- InAl3N4 (space group P3m1, #156), pressure: 2 GPa: GGA-PBEsol lattice parameter a 3.195 Å, unit cell dimension c 10.42 Å, volumetric mass density 4.537 g/cc, mean nearest-neighbour distance 1.908 Å, min. N–1NN distance 1.867 Å, maximum first-shell bond length around nitrogen 2.175 Å
- SbB2N3 (space group Cmcm), on the lattice of AlB2N3: rev-vdW-DF2 mean nearest-neighbour distance 1.467 Å, average distance from the Sb site to its 3 nearest neighbors 1.935 Å
- SrCaTi2O6 (space group P4/mmm, #123): mBJ computed bandgap energy 2.81 eV
- rutile MgF2: GGA-PBEsol computed smallest valence-to-conduction band gap at the same k-point 6.937 eV; vs observed: optical gap = 11.8 eV (single crystal, approximate one-photon absorption edge)
- Sb2RuFeO6 (space group R3): revTPSS density of states N(E) averaged over approximately EF ± 0.2 eV 0.607 states/eV per atom, DOS spin polarization near EF 48.75 %, largest atomic spin magnetic moment 3.775 Bohr magnetons
- MgMnTe2 (space group Cm, #8), uniaxial strain ∥ [001]: +2.25%: GGA-PBEsol largest atomic spin magnetic moment 4.139 Bohr magnetons, total energy per atom referenced to zero strain 1.886 meV/atom, σ (uniaxial, tension positive) 0.883 GPa
- MoSSe, sheet: GGA-PBE mean nearest-neighbour distance 2.459 Å, separation of the outermost nuclei along the surface normal 3.234 Å, lattice parameter a 3.251 Å, average distance from the Mo site to its 6 nearest neighbors 2.478 Å
- Ru5Co3Ni2 (space group Cmmm): GGA-PBE density of states at the Fermi level 1.227 states/eV per atom, DOS spin polarization near EF -4.69 %, largest atomic spin magnetic moment 1.056 Bohr magnetons
- TaNbCN (space group P4/mmm, #123): GGA-PBE heat of formation -0.79 eV atom⁻¹
- WMoS4 (space group P-3m1, #164): rev-vdW-DF2 conduction-band effective mass 0.63 m₀
- CoAl2O4 spinel, (001) plane strained biaxially by +3.6%, remaining dimensions unchanged: GGA-PBE magnetization M 0.00 μB per atom
- Hf2Ag (space group I4/mmm, #139): GGA-PBE density of states N(E) averaged over approximately EF ± 0.2 eV 0.411 states/eV per atom, mean Fermi speed 4.658 10⁵ m/s
- ZnCd2Se2Te (space group P3m1): PET-OMAD-S (machine-learned potential) K0 50 GPa
- Ta3NbC4 (space group Pm-3m), +0.8% biaxial strain in the (001) plane: GGA-PBE density of states at the Fermi level 0.351 states/eV per atom, total energy per atom referenced to zero strain 2.628 meV/atom, mean in-plane normal stress in the tension-positive convention 4.915 GPa
- GeHf2O6 (space group C222), -1% biaxial strain in the (100) plane: r²SCAN computed smallest valence-to-conduction band gap at the same k-point 4.920 eV
- Fe3Co2Ni (space group P-3m1, #164): EAM (force field) K0 168 GPa
- RuNbO4 (space group Cmmm, #65), uniaxial strain ∥ [100]: +1.6%: AM05 magnetization M 0.16 μB per atom
- AuCu3-type MgPd3: SCAN heat of formation -0.50 eV atom⁻¹
- Re2S3Se (space group R3m, #160), fixed W2S3Se cell: LDA magnetization M 0.03 μB per atom
- NiCoSi2 (space group P4/mmm), on the lattice of RuCoSi2: r²SCAN density of states N(E) averaged over approximately EF ± 0.2 eV 0.596 states/eV per atom, mean Fermi speed 4.042 10⁵ m/s
- HfZrSn2S8 (space group C2/m, #12), uniaxial strain ∥ [010]: -0.5%: HSE06@PBE computed bandgap energy 1.20 eV
- Ni4VGeO8 (space group Imm2): PBE+U magnetization M 0.07 μB per atom
- Hf5S6Se4 (space group P3m1, #156), biaxially strained by +1% in the (0001) plane: PBE+D3(BJ) lattice parameter a 3.686 Å, unit cell dimension c 29.27 Å, volumetric mass density 6.753 g/cc, mean nearest-neighbour distance 2.591 Å, min. S–1NN distance 2.544 Å, maximum first-shell bond length around sulfur 2.559 Å
- Mn3Fe3Si2 (space group P-6m2, #187): LDA magnetization M 0.70 μB per atom
- Hg3Zn2S3Se2 (space group R3m, #160): revTPSS (remark: doubtful: it includes the strain energy of another functional's geometry) heat of formation -0.31 eV atom⁻¹
- BaCu (space group P63/mmc, #194): GGA-PBE V/N 36.5 A^3/atom
- hcp Au: EAM (force field) K0 166 GPa; vs observed: Au (Fm-3m): bulk modulus = 171 GPa
- Li2TaNbO6 (space group R-3), +2% biaxial strain in the (0001) plane: AM05 harmonic mean of the directional hole effective masses 1.942 m₀
- MgGeN2 (space group P3m1, #156): GGA-PBEsol K0 139 GPa
- Al6P2As3Sb (space group Cm), -0.8% uniaxial strain along [001]: GFN1-xTB (tight binding) V/N 21.9 A^3/atom
- Al3P2As (space group Imm2, #44), biaxially strained by +0.8% in the (001) plane: HSE06@PBE computed bandgap energy 2.10 eV
- PtGe (space group P63mc, #186): rev-vdW-DF2 V/N 17.8 A^3/atom; vs observed: PtGe (Pnma): volume = 16.08 Å³/atom (diffraction)